Simulation summary

crystal, space group, case, functional, remark, result, measured
monoclinic Li6Bi7Te14, P2/m, (001) face, r2SCAN+rVV10, -, work function Φ 5.70 eV, -
C-type Sm2O3, -, -, r2SCAN meta-GGA, 4f moments left out, net magnetization 0.00 μ_B/atom, -
tetragonal Al2BiSb, P-4m2, -, r2SCAN meta-GGA, -, E_form -0.13 eV per atom, -
cubic HfNi4Pt, F-43m, -, r2SCAN meta-GGA, -, net magnetization 0.21 μ_B/atom, -
OsSbAs, Pmn21, (110) surface, r2SCAN+rVV10, -, work function Φ 4.90 eV, -
GaAlTe3, Cc, (13-3) surface, r2SCAN+rVV10, -, surface energy 0.51 J m-2, -
tetragonal FeNi4Al, P4/mmm, hydrogen at an interstitial site, r2SCAN meta-GGA, -, ΔM_tot of the cell on adding one H atom -0.76 μ_B; decrease in total magnetic moment on adding one H atom 0.76 μ_B, -
monoclinic CaHf15C8N8, Pm, (101) face, DFT-LDA, -, surface energy 1.88 J m-2, -
hexagonal ZrBeSi, P6_3/mmc, -, r2SCAN meta-GGA, -, crystallographic density Dx 4.89 g cm⁻³; formation energy ΔEcp relative to the most competing phases -106 meV per atom; cohesive energy (E_coh) 5.50 eV per atom; DOS at the Fermi level 0.14 per eV per atom, "density = 4.95 g/cm³ (filled NiAs type, X-ray diffraction)"
cubic RbNaTlGaF6, F-43m, -, r2SCAN meta-GGA, -, E_form -2.86 eV per atom, -
Ni5Be4Si2, Immm, "(123) surface, no spin", r2SCAN meta-GGA, -, work function Φ 5.06 eV, -
B2 NiAl, Pm-3m, -, r2SCAN meta-GGA, -, E_form -0.68 eV per atom, "formation enthalpy = -120 kJ/mol (give or take 0.041, by oxide melt solution calorimetry)"
monoclinic Ba2MgIr2, C2/m, -, r2SCAN+rVV10, -, G 18 GPa; tensile modulus 47 GPa, -
orthorhombic LiSr2SiF, Pmma, -, HSEsol, -, calculated band-gap energy 0.00 eV, -
tetragonal Nb2O5, P4_12_12, "(001) face, on: cation", r2SCAN meta-GGA, -, "E_ads (NH3, metal/metalloid ion site) -1.11 eV", -
monoclinic KSr5Ca5GdZn6Bi12, Cm, -, HSE06 hybrid DFT, -, calculated band-gap energy 0.30 eV, -
orthorhombic ordered BeTe0.5Se0.5, Pna2_1, -, HSE06 hybrid DFT, -, calculated lowest direct bandgap 3.46 eV, -
CaSnAs, P4/nmm, -, r2SCAN+rVV10, -, G 28 GPa; tensile modulus 71 GPa, -
orthorhombic Li3Ti3Ta5Ir8Si8, Pmm2, (010) face, r2SCAN meta-GGA, may be polar, surface energy 2.11 J m-2, -
rhombohedral Sc4AsS4, R-3m, -, r2SCAN+rVV10, -, net magnetization 0.00 μ_B/atom, -
monoclinic Y8Rh5O8(OH)4Se4S4, P2/m, (001) face, r2SCAN+D4, -, surface energy 0.24 J m-2, -
rhombohedral ordered Sr2Sn0.5Si0.5, R-3m, (0001) face, the study of adsorption in HSE06 (starting from r2SCAN's structures), -, ΔE_S* (HSE06) -1.82 eV, -
monoclinic Rb3Cr7O12, C2/m, -, r2SCAN meta-GGA, the magnetic order is undecided, maximum local magnetic moment 2.42 μ_B; magnetic polarization J 0.40 T; E(lowest non-FM order) − E(FM) -63 meV per magnetic atom, -
tetragonal Be2GaPN4, I-42m, -, r2SCAN meta-GGA, -, volume 8.6 Å³ per atom, -
cubic CoNi3Si8, Pm-3m, -, r2SCAN meta-GGA, -, bulk modulus 177 GPa, -
trigonal Ni3InSn4Sb, P3m1, -, r2SCAN meta-GGA, -, volume 22.4 Å³ per atom, -
ThSi2-type YSi2, I4_1/amd, -, r2SCAN meta-GGA, -, bulk modulus 91 GPa, -
NdAlO3, I4/mcm, -, r2SCAN meta-GGA, -, volume 10.6 Å³ per atom, NdAlO3 (R-3c): volume = 10.69 Å³/atom (diffraction)
orthorhombic AgMgInTe3, C222_1, -, r2SCAN+rVV10, -, volume 33.4 Å³ per atom, -
orthorhombic CsRbNa2ZrO4, Ima2, -, r2SCAN+rVV10, -, average surface energy γ_avg of the Wulff particle 0.52 J m-2; flatness of the Wulff construction 1.21, -
orthorhombic RuVO2F6, Amm2, (010) face, r2SCAN+rVV10, the crystal distorts in a learned potential, ionization potential (semilocal DFT) 9.31 eV; depth of the conduction band minimum below the vacuum level in semilocal DFT 8.09 eV, -
tetragonal Ba3Lu2O5I2, I4/mmm, -, r2SCAN meta-GGA, -, net magnetization 0.00 μ_B/atom, -